potassium niobium oxide KNb₃O₈ (Cmcm, No. 63) | B3LYP | highest phonon frequency as q → 0 including the nonanalytic term: 1006 cm-1
cubic diamond (C) | revPBE+D3 | modulus of elasticity in shear (isotropic): 534 GPa | E_iso: 1141 GPa | polycrystalline Poisson's ratio ν: 0.0690 | c11: 1069 GPa | c12: 127 GPa | c13: 127 GPa; vs experimental value: shear modulus = 532.6 GPa (diamond, single crystal, GHz-ultrasonic interferometry), Young's modulus = 1141 GPa (diamond, indenter tip), Poisson's ratio = 0.07 (diamond, 298 K), C11 = 1076 GPa (diamond, 300 K), C12 = 125 GPa (diamond, single crystal, 298 K, adiabatic)
dysprosium iron oxide DyFeO₃ (Pnma, No. 62) | HSE06 | static dielectric constant ε0: 25.6; vs experimental value: static permittivity = 24.2 (along b, 2 K, LCR meter at 27 kHz)
L21 Ni₂MnIn | optB86b-vdW | spin moment per Ni atom: 0.33 Bohr magnetons | spin moment per Mn atom: 3.47 Bohr magnetons; vs experimental value: ordered moment = 0.34 μB (for Ni, 15 K, XMCD), ordered moment = 3.7 μB (for Mn, 15 K, XMCD)
rhombohedral Bi2Te3 (R-3m) | optB88-vdW | longitudinal acoustic velocity (vL): 2.59 km s⁻¹ | shear wave velocity: 1.51 km s⁻¹ | Debye temp.: 145 K; vs experimental value: longitudinal speed of sound = 2.8 km/s (polycrystal, 300 K, resonant ultrasound), transverse speed of sound = 1.55 km/s (polycrystal, 300 K, resonant ultrasound), Debye temperature = 155 K (calorimetric, low-temperature limit)
tungsten boride W₅B₂₁ (P6₃/m, No. 176) | PBE (remark: in the model cell's axes, which needn't be the real crystal's) | c11: 610 GPa | c12: 110 GPa | c13: 145 GPa | c33: 530 GPa | c44: 259 GPa | c66: 250 GPa
rhombohedral Sb₂Te₃ | r2SCAN+D3 | c33: 32.7 GPa | c44: 20.5 GPa | c66: 29.1 GPa
GdScS3 (Pnma) | rVV10 (remark: in its own antiferromagnetic order) | net magnetic moment μ: 0.00 μ_B/atom
europium sulfide Eu₃S₄ (I-43d, No. 220) | BEEF-vdW | cell parameter a: 8.682 angstrom; vs experimental value: a = 8.534 Å (Th3P4 type)
beta-NaFeO2-type ZnGeN₂ | MS2 | formation energy per atom: -0.24 eV per atom
MnBr2 (P-3m1) | RPBE | cell parameter a: 3.958 angstrom | c: 7.859 angstrom; vs experimental value: a = 3.869 Å (CdI2 type)
monoclinic GaTe (C2/m, No. 12), lattice parameters and atomic positions from r2SCAN+rVV10 | r2SCANh | theoretical minimum direct band gap: 1.81 eV; vs experimental value: band gap = 1.69 eV (298 K)
B2 RuGa | PBE | average volume per atom: 13.9 Å³/atom; vs experimental value: volume = 13.64 Å³/atom (diffraction)
cubanite (CuFe₂S₃) (Pnma, No. 62) | PBE | theoretical minimum direct band gap: 0.28 eV
cubic Laves phase YFe₂ | r2SCAN+D3 | spin moment per Y atom: 0.55 Bohr magnetons | spin moment per Fe atom: 2.55 Bohr magnetons; vs experimental value: ordered moment = 1.77 μB (cubic, for Fe, from net magnetization and neutron Y moment)
c-Si | r2SCAN0 | modulus of elasticity in shear (isotropic): 72.5 GPa | E_iso: 176 GPa | polycrystalline Poisson's ratio ν: 0.215 | c11: 178 GPa | c12: 65.4 GPa | c13: 65.4 GPa; vs experimental value: shear modulus = 64 GPa (300 K), Young's modulus = 170 GPa (single crystal, LSI chip), Poisson's ratio = 0.23 (substrate), C11 = 165.77 GPa (diamond, 298 K, p-type, 410 ohm cm, ultrasound), C12 = 63.9 GPa (cubic, single crystal, 298 K), C13 = 63.9 GPa (single crystal, literature standard; sample axes, axes 1 and 2 not cube axes)
Li2GeO3 (Cmc21) | PBE0 | static dielectric constant ε0: 6.5; vs experimental value: static permittivity = 6.36 (powder, Hakki-Coleman microwave resonator)
CaC2-type KO₂ | vdW-DF3-opt2 | formation energy per atom: -1.03 eV per atom; vs experimental value: formation enthalpy = -284.9 kJ/mol (298.15 K)
B20 CrSi | vdW-DF2 | formation energy per atom: 0.05 eV per atom; vs experimental value: formation enthalpy = -15 kcal/mol, or -0.325 eV/atom (298 K)
sphene (CaTiSiO₅) (C2/c, No. 15) | MS2 | average volume per atom: 11.5 Å³/atom; vs experimental value: volume = 11.49 Å³/atom (diffraction)
tetragonal FeTe | optB86b-vdW | cell parameter a: 3.702 angstrom | c: 6.419 angstrom; vs experimental value: a = 3.822, c = 6.281 Å (tetragonal, polycrystal, 300 K, XRD Rietveld refinement)
magnesium antimonide Mg₃Sb₂ (P-3m1, No. 164) | optB88-vdW | cell parameter a: 4.581 angstrom | c: 7.264 angstrom; vs experimental value: a = 4.582, c = 7.243 Å (La2O3 type, alpha form)
pyrochlore Y₂Ti₂O₇ | vdW-DF2 | modulus of elasticity in shear (isotropic): 95.7 GPa | E_iso: 243 GPa | polycrystalline Poisson's ratio ν: 0.269 | c11: 318 GPa | c12: 104 GPa | c13: 104 GPa; vs experimental value: C11 = 329.5 GPa (single crystal, resonant ultrasound spectroscopy)
LaB6 (Pm-3m) | B3LYP | formation energy per atom: -0.59 eV per atom; vs experimental value: formation enthalpy = -400 kJ/mol (cubic hexaboride)
chalcopyrite CdGeAs2 (I-42d), on the r2SCAN+rVV10 structure | mTASK | theoretical minimum direct band gap: 0.68 eV; vs experimental value: band gap = 0.53 eV (chalcopyrite, 298 K)
rock-salt NaBr | r2SCANh | theoretical minimum direct band gap: 5.61 eV; vs experimental value: band gap = 7.5 eV (NaCl structure, approximate value)
chalcopyrite ZnGeAs2 (I-42d) | r2SCAN | cell parameter a: 5.672 angstrom | c: 11.203 angstrom; vs experimental value: a = 5.672, c = 11.153 Å (chalcopyrite, 298 K)
YbPO₄ (I4₁/amd, No. 141) | revPBE | cell parameter a: 7.016 angstrom | c: 6.079 angstrom; vs experimental value: a = 6.809, c = 5.964 Å (diffraction)
Heusler Co2FeGe (Fm-3m) | PBEsol | formation energy per atom: -0.17 eV per atom; vs experimental value: formation enthalpy = -46 kJ/mol, or -0.12 eV per atom (give or take 0.022, at 298 K, by direct synthesis calorimetry)
praseodymium aluminum oxide PrAlO₃ (R-3c, No. 167) | LDA | static dielectric constant ε0: 22.8; vs experimental value: static permittivity = 23.2 (ceramic, at 10 GHz)
L12 Zr₃Al | revPBE | cell parameter a: 4.404 angstrom; vs experimental value: a = 4.372 Å (Cu3Au type)
yttrium silicide Y₅Si₃ (P6₃/mcm, No. 193) | SCAN | cell parameter a: 8.446 angstrom | c: 6.385 angstrom; vs experimental value: a = 8.429, c = 6.352 Å (Mn5Si3 type)